## hexagonal trichloroborane (P6₃/m), at a pressure of 3 GPa
PBEsol+D3 results
volume per atom: 20.0 Å3/atom
experiment: BCl3 (P63/m) at ambient pressure: volume 26.21 Å³/atom (diffraction)

## tetragonal RbNaSeO₄ (I4̄)
DFT-PBEsol results
volume per atom: 21.8 Å3/atom

## cubic Rh-Sn compound Rh₃Sn (Pm3̄m)
SevenNet-0 (machine-learned potential) results
lowest optical phonon frequency at Γ (imaginary shown as negative): 88.37 cm-1

## trigonal aluminum indium tungsten oxide AlInWO₆ (P312)
DFT (r2SCAN) results
effective mass of electrons: 1.09 m_e

## tetragonal Sc-Pt compound ScPt₂ (I4/mmm)
BLYP results
density of states N(E) averaged over approximately E_F ± 0.2 eV: 0.696 states/eV per atom
mean magnitude of the group velocity on the Fermi surface: 3.223 10⁵ m/s

## orthorhombic calcium indium iodide CaInI₃ (Cmcm)
DFT-PBEsol results
lowest optical phonon frequency at Γ (imaginary shown as negative): 14.63 cm-1
average high-frequency dielectric constant: 5.352
direction-averaged n(0): 2.313

## hexagonal Al₃As₂Sb (P6₃mc)
HISS results
calculated band gap: 1.66 eV

## cubic Ir-Cd compound Ir₇Cd (Fm3̄m)
hybrid DFT (HSE06) results
remark: doubtful
density of states N(E) averaged over approximately E_F ± 0.2 eV: 0.538 states/eV per atom